Computed values

At the PBE+D3(BJ) level, WMoSe4 (space group P-6m2) shows a lattice constant a of 3.276 Å and a lattice constant c of 12.74 Å.
According to HSE06@PBE, a sheet of SnPb3O4 (space group I4mm) (2 layers) (remark: doubtful) has an EA of 1.85 eV.
According to PBE, a neutral silicon vacancy defect (VSi) (next to 3 Ge and 1 Si) in ordered Ge0.25Si0.75 (space group R3m, #160) (28-atom supercell, Si-rich conditions) has a defect formation energy of 2.83 eV.
According to r2SCAN, PbSiGe2 (space group Cm, #8) (remark: doubtful: it includes the strain energy of another functional's geometry) has a formation energy of 0.18 eV/atom.
According to HSE03, the (010) surface plane of ordered Hf0.5Zr0.5O2 (space group Pmmn, #59) (3.6 Å thick) has an ionization energy of 7.11 eV.
At the r2SCAN level, the (10-10) surface plane of RuNi (space group R-3m, #166) (5.3 Å thick) shows an average DOS within approximately ±0.2 eV of the Fermi level of 1.852 states/eV per atom.
At the r2SCAN level, the (11-20) surface plane of ordered W0.5Mo0.5N (space group P3m1, #156) (8.7 Å thick) shows an average DOS within approximately ±0.2 eV of the Fermi level of 0.522 states/eV per atom.
At the PBEsol level, magnesium-site aluminum (AlMg) (site 1 of 2) in ordered Mg0.5Zn0.5O (space group Cm, #8) (1-in-9 replacement) shows an energy of substitution of -0.14 eV.
At the PBE level, the (010) surface plane of B4N3P (space group Cm, #8) (5.5 Å thick) (remark: doubtful: the cells may differ in a second way, such as a distortion that only some of them made, so their differences needn't come from the stated change) shows an ionization energy of 5.75 eV.
At the vdW-DF-C09 level, a neutral titanium interstitial (Ti_i) in Ba2TiPbO6 (space group P4mm, #99) (30-atom simulation cell) shows a calculated width of the largest electronic gap close to E_F of 1.301 eV and a calculated HOMO-LUMO energy gap ΔE_HL of 1.301 eV.
At the LDA level, nitrogen-site carbon (CN) (site 8 of 8) in GeSn2N4 (space group Pm, #6) (1-in-16 replacement) shows a net spin magnetisation per cell of 1 μB and a largest on-site spin moment of 0.747 μB.
According to PET-OMAD-S (machine-learned potential), Zn6SSe5 (space group Cm, #8) has an incompressibility of 64 GPa.
At the PBE level, the (10-10) surface of Mg2ZnO3 (space group P-3m1) (5.2 Å film) (remark: doubtful: it includes the strain energy of another functional's geometry) shows a surface formation energy of 2.47 J/m².
According to PBE, the (100) surface plane of ordered AlP0.5As0.5 (space group P-4m2, #115) (13.9 Å thick) has an ionization energy of 5.44 eV.
According to PBE, the (100) surface of Sc5InN6 (space group C2/m) (13.7 Å film) has an ionization energy of 3.79 eV.
According to PBEsol, the (110) surface plane of zinc-blende AlP (13.6 Å thick) has a calculated min. direct gap of 1.321 eV. Measurements on bulk AlP (F-43m) find a smallest direct gap of 3.62 eV (experimental value from Madelung's handbook).
At the PET-OMat-S (machine-learned potential) level, the (010) surface plane of PtPdGe2 (space group Pmc2_1, #26) (12.3 Å thick) shows a surface formation energy of 1.35 J/m².
At the MACE-MPA-0+D3(BJ) (machine-learned potential) level, the (11-20) surface plane of CuPt-ordered In0.5Al0.5P (10.1 Å thick) shows a surface formation energy of 0.91 J/m².
At the PBE+U level, zirconium-site tantalum (TaZr) in Ba2ZrTiO6 (space group Fm-3m, #225) (1-in-4 replacement) (remark: doubtful) shows a net spin magnetisation per cell of 0.000 μB and a largest on-site spin moment of 0.000 μB.
At the PBE level, the (11-20) surface plane of HfNbC2 (space group R-3m, #166) (6.4 Å thick) shows a surface formation energy of 3.27 J/m².
According to SevenNet-l3i5 (machine-learned potential), nitrogen-site carbon (CN) in MgGeN2 (space group R-3m, #166) (1-in-14 replacement) has an energy of substitution of 2.44 eV.
According to PBE+D3(BJ), Ga substituting for Sn (site 2 of 4) in SnSTe (space group P3m1) (8.33% Ga) has an average DOS within approximately ±0.4 eV of the Fermi level of 0.340 states/eV per atom.
According to r2SCAN, alpha-TeO2 has a lattice constant a of 4.834 Å and a lattice constant c of 7.670 Å. Measurements on TeO2 (P41212) find a = 4.81, c = 7.613 Å (paratellurite, tetragonal).
At the PBE level, a neutral silicon vacancy defect (VSi) (4-fold site) in Co2NiSi6 (space group Immm, #71) (relative to the pure elements, supercell of 36 atoms) shows a defect formation energy of 2.10 eV.